{"formula": "GePtSe", "sg": "Pca21, no. 29", "xc": "HSE06", "calculated minimum direct band gap [eV]": 1.477}
{"formula": "AgOTeY", "sg": "R-3m, no. 166", "xc": "PBEsol", "remark": "doubtful: differences from other cells or methods may come from unequal k-meshes, smearings or other settings", "lowest optical phonon frequency at Γ (imaginary shown as negative) [cm^-1]": 74.06}
{"formula": "AlN3Sc2", "sg": "P21/m, no. 11", "xc": "PET-OMAD-S (machine-learned potential)", "ΔE_f [eV/atom]": -1.8}
{"formula": "Ta5Mo", "sg": "C2/m", "case": "on the lattice of V5Mo", "xc": "PBEsol", "remark": "without LO-TO splitting", "highest Γ-point phonon frequency [cm^-1]": 313}
{"formula": "ordered InAs0.75Sb0.25", "sg": "R3m, no. 160", "case": "biaxially strained by -0.5% in the (0001) plane", "xc": "GFN1-xTB (tight binding)", "cell volume per atom [Å^3/atom]": 30}
{"formula": "B2 MnPd", "sg": "Pm-3m", "measured": "volume = 15.63 Å³/atom (diffraction)", "xc": "LDA", "remark": "not the ground state", "cell volume per atom [Å^3/atom]": 14}
{"formula": "Al2O6W", "sg": "P-31m, no. 162", "case": "biaxially strained by -3.6% in the (0001) plane", "xc": "r²SCAN", "cell volume per atom [Å^3/atom]": 9}
{"formula": "Cu4HfSc", "sg": "P4/mmm, no. 123", "case": "same cell size and shape as ScHfAu4", "xc": "PBEsol", "phonon resistivity ρ_ph perpendicular to c at room temperature [uOhm cm]": 30.31, "e-ph resistivity at room temperature (I ∥ c) [uOhm cm]": 63.10, "e-ph coupling constant": 0.321, "electronic mean free path at room temperature [nm]": 7.010}